Calculated properties

1. AuGe (space group P6_3/mmc, no. 194): vdW-DF3-opt1 lowest optical phonon frequency at Γ (imaginary shown as negative) 40.90 1/cm
2. In2Ba3O5Se (space group P4/mmm, no. 123): SevenNet-0 (machine-learned potential) lowest optical phonon frequency at Γ (imaginary shown as negative) 38.92 1/cm
3. MgAgVO4 (space group I-4): DFT-PBEsol lowest optical phonon frequency at Γ (imaginary shown as negative) 46.61 1/cm, mean electronic dielectric constant ε∞ 3.887, κl,avg (300 K) 1.134 W m⁻¹ K⁻¹, lattice thermal conductivity κ⊥ (normal to c) at room temperature 1.172 W m⁻¹ K⁻¹, κL,c(300 K) 1.058 W m⁻¹ K⁻¹, average κL at room temperature (isotopically pure) 1.134 W m⁻¹ K⁻¹
4. TeO2 (space group C2, no. 5), (100)-plane biaxial strain: +1.5%: DFT-PBEsol (remark: doubtful: it relaxed to a cell whose proportions differ from the given one's by over 8%) lowest optical phonon frequency at Γ (imaginary shown as negative) 96.80 1/cm, mean electronic dielectric constant ε∞ 5.315, n_avg (long-wavelength limit, mean over directions) 2.305; vs measured: unstrained TeO2 (P41212): refractive index 2.35; unstrained TeO2 (alpha, tetragonal paratellurite, P41212): electronic permittivity 5.38 (single crystal, along c, 300 K, FT-IR reflectance)
5. CuC4N3 (space group Ima2, no. 46): HSE06+D3 lowest optical phonon frequency at Γ (imaginary shown as negative) 55.59 1/cm
6. ZnHgSeTe (space group P3m1), -1.5% biaxial strain in the (001) plane: DFT-r2SCAN lowest optical phonon frequency at Γ (imaginary shown as negative) 20.08 1/cm
7. In3AlN3As (space group Cm), on the lattice of Ga3AlN3As: DFT-PBEsol lowest optical phonon frequency at Γ (imaginary shown as negative) -40.33 1/cm
8. Bi4MgO8 (space group P-1, no. 2), (001)-plane biaxial strain: -2%: DFT-r2SCAN lowest optical phonon frequency at Γ (imaginary shown as negative) 41.41 1/cm
9. ZnCd3S2Te2 (space group P3m1, no. 156), pressure: 3 GPa: PET-MAD-S 1.6 (machine-learned potential) lowest optical phonon frequency at Γ (imaginary shown as negative) 25.36 1/cm
10. Li2AgPS4 (space group I-42m, no. 121), shear strain of +6.75% between the [100] and [001] directions: DFT-PBEsol lowest optical phonon frequency at Γ (imaginary shown as negative) 50.66 1/cm
11. SnCd3Se4 (space group I-42m, no. 121), [100] axis strained uniaxially by +2%: DFT-PBEsol lowest optical phonon frequency at Γ (imaginary shown as negative) 32.64 1/cm
12. PdSnTe3S (space group Cm, no. 8): r2SCAN+D3(BJ) (remark: doubtful) lowest optical phonon frequency at Γ (imaginary shown as negative) 35.19 1/cm
13. BiCaBaPO6 (space group R3, no. 146): MACE-MPA-0+D3(BJ) (machine-learned potential) lowest optical phonon frequency at Γ (imaginary shown as negative) 124.3 1/cm
14. C40 VSi2 (space group P6222), +1% biaxial strain in the (11-20) plane: MACE-MPA-0 (machine-learned potential) lowest optical phonon frequency at Γ (imaginary shown as negative) 182.9 1/cm
15. Li5Ag (space group P-62m): DFT-HSE06 lowest optical phonon frequency at Γ (imaginary shown as negative) 111.5 1/cm
16. NbSi4C5 (space group I-4): DFT-HSE06 lowest optical phonon frequency at Γ (imaginary shown as negative) 89.49 1/cm
17. IrCd2 (space group Fm-3m): DFT (LDA) lowest optical phonon frequency at Γ (imaginary shown as negative) 144.9 1/cm
18. PbRaLi2Se4 (space group I-42m, no. 121), in the unit cell of Li2RaGeSe4: DFT-PBEsol lowest optical phonon frequency at Γ (imaginary shown as negative) 46.75 1/cm
19. AuLiH2 (space group R-3m, no. 166), [11-20] axis strained uniaxially by -1%: DFT (LDA) lowest optical phonon frequency at Γ (imaginary shown as negative) 242.3 1/cm
20. AlCu (space group Pm-3m, no. 221), (001)-plane biaxial strain: +2.4%: BEEF-vdW lowest optical phonon frequency at Γ (imaginary shown as negative) 238.4 1/cm
21. CdBi2SiN4 (space group I-42m), at 10 GPa: DFT-PBEsol lowest optical phonon frequency at Γ (imaginary shown as negative) -41.78 1/cm
22. SnZnCa (space group P6_3mc, no. 186), pressure: 0.5 GPa: DFT-r2SCAN lowest optical phonon frequency at Γ (imaginary shown as negative) 91.24 1/cm
23. Lu3CuO6 (space group P-1), +2% uniaxial strain along [100]: DFT-PBEsol lowest optical phonon frequency at Γ (imaginary shown as negative) 69.47 1/cm
24. ScSb2Se2S2Br (space group C2/m, no. 12), [010] axis strained uniaxially by -2%: r2SCAN+D3(BJ) lowest optical phonon frequency at Γ (imaginary shown as negative) 40.21 1/cm
25. RaAg2SiS4 (space group I-42m, no. 121): r2SCAN+D3(BJ) lowest optical phonon frequency at Γ (imaginary shown as negative) 19.01 1/cm, mean electronic dielectric constant ε∞ 5.626, n_avg (long-wavelength limit, mean over directions) 2.372, birefringence n∥ − n⊥ relative to the optic axis -0.175
26. Ge3Sn3S4Se2 (space group P3m1): PET-OMat-S (machine-learned potential) lowest optical phonon frequency at Γ (imaginary shown as negative) 27.69 1/cm
27. ZnPd6W (space group P4/mmm, no. 123): MACE-MPA-0 (machine-learned potential) lowest optical phonon frequency at Γ (imaginary shown as negative) 95.92 1/cm
28. ZrHfS4 (space group P2/m, no. 10), [010] axis strained uniaxially by -1%: SevenNet-0+D3(BJ) (machine-learned potential) lowest optical phonon frequency at Γ (imaginary shown as negative) 27.01 1/cm
29. PdSe2F (space group C2221), +3% uniaxial strain along [100], other dimensions held: DFT-r2SCAN lowest optical phonon frequency at Γ (imaginary shown as negative) 62.98 1/cm
30. GaIn2AlO6 (space group P-6m2, no. 187), in the unit cell of ScIn2GaO6: DFT-PBEsol lowest optical phonon frequency at Γ (imaginary shown as negative) 82.14 1/cm
31. CdAg2GeSe2Te2 (space group Fmm2, no. 42): DFT-PBEsol lowest optical phonon frequency at Γ (imaginary shown as negative) 21.87 1/cm, κl,avg (300 K) 0.813 W m⁻¹ K⁻¹, average κL at room temperature (isotopically pure) 0.816 W m⁻¹ K⁻¹
32. In4ScN5 (space group I-4m2, no. 119): DFT-HSE06 lowest optical phonon frequency at Γ (imaginary shown as negative) 80.47 1/cm